Crystal; Space group; Case; experiment; Functional; Volume per atom [A^3/atom]
tetragonal Au1 In1; No. 123; started as P4/mmm; -; PET-OMat-S (machine-learned potential); 21.4
rhombohedral Hf1 Li2 Mo1 O6; No. 146; -; -; PET-OMAD-S (machine-learned potential); 10.5
cubic Br3 Cl1 Cu4; No. 221; -; -; GFN1-xTB (tight binding); 19.1
rhombohedral Bi2 Ge3 Te6; No. 160; +1% biaxial strain in the (0001) plane; unstrained Bi2 Ge3 Te6 (R3m): volume = 28.37 Å³/atom (diffraction); r2SCAN+rVV10; 30.8
GaGe2SbSe5; P3m1; -; -; LDA; 22.1
Zr3Cu4Ge2; P-62m; +1% uniaxial strain along [1-100]; -; PBEsol; 15.6
trigonal S1 Se2 Te1 W2; No. 156; P3m1 order with 13% unlike pairs; -; rev-vdW-DF2; 21.0
alpha-Sn; No. 227; -; volume = 34.19 Å³/atom (diffraction); PET-MAD-S 1.6 (machine-learned potential); 35.6
cubic Ca1 Cl2; No. 225; -; Ca1 Cl2 (Pnnm): volume = 28.09 Å³/atom (diffraction); PW91; 25.5
orthorhombic Pb2 Se1 Te1; No. 26; -; -; rev-vdW-DF2; 33.7
Ag2CoSn; Pm; no spin; -; PBEsol; 16.2
tetragonal In1 N2 Sc1; No. 123; -; -; PBE; 12.3
B1 ScN; -; -; volume = 10.94 Å³/atom (diffraction); MACE-MPA-0 (machine-learned potential); 11.5
filled skutterudite LaFe₄P₁₂; -; -1% biaxial strain in the (001) plane; unstrained LaFe4P12 (Im-3): volume = 14.13 Å³/atom (diffraction); PBEsol; 13.4
monoclinic Pt3 Ru1 Si4 Zr4; No. 6; +2% uniaxial strain along [010]; -; PBE; 16.6
monoclinic Al2 Cl1 Ga2 La3; No. 8; +0.8% uniaxial strain along [010]; -; PBEsol; 23.7
Ba2AlNbO6; Fm-3m; -; -; AM05; 12.6
CrS2; Fd-3m; started as Fd-3m; -; LDA; 16.2
argutite (GeO₂); -; -; volume = 9.21 Å³/atom (diffraction); PET-OMAD-S (machine-learned potential); 9.4
monoclinic Co2 Fe2 Ni1 Pd3; No. 10; -1.6% biaxial strain in the (001) plane; -; PW91; 12.8
monoclinic Br4 Cl4 Hf1 Zr1; No. 3; -; -; PBE+D3(BJ); 30.1
tetragonal Bi2 Br1 Eu1 O4; No. 123; -; volume = 17.46 Å³/atom (diffraction); PBE; 18.3
B2 CoAl; No. 221; +1% biaxial strain in the (001) plane; -; CHGNet 0.3.0 (machine-learned potential); 11.7
orthorhombic As1 I1 Pb2; No. 38; at 2 GPa; -; rev-vdW-DF2; 30.9